OsMgO4 in No. 13 by r²SCAN -> volume 10.9 Å³/atom
Ga2Te5 in Cmc21 by r2SCAN+D3(BJ) -> computed energy band gap 0.92 eV [expt.: Ga2Te5 (I4/m): smallest direct gap = 1.36 eV (film, optical absorption corrected for scattering)]
GaPdO2 in No. 166 by SevenNet-0 (machine-learned potential) -> incompressibility 170 GPa
Al2Mn2V3 in No. 166, neutral aluminum vacancy defect, 28-site supercell, all Δμ = 0 relative to the elemental phases by PET-OMat-S (machine-learned potential) -> E_f 3.50 eV
ZrP2O6F2, Cl substituting for F in a sheet, 1 in 6 by HSE (remark: doubtful) -> electron affinity χ 2.89 eV
RbCrSe2 in R-3m, (11-20) surface, 5.7 Å film by r²SCAN -> work function Φ 3.54 eV
Sn2InPd3 in No. 63 by r2SCAN+SOC -> D(E) averaged from about 0.4 eV below to about 0.4 eV above E_F 0.436 states/eV per atom
Cd6STe5 in P3m1, neutral Cd vacancy (site 1 of 6), 36-atom cell by r2SCAN+D3(BJ)-ATM (remark: doubtful: the moment doesn't fit the electron count, so bands are partly filled on this k-mesh) -> M_tot per cell 0.651 Bohr magnetons, largest atomic spin magnetic moment 0.086 Bohr magnetons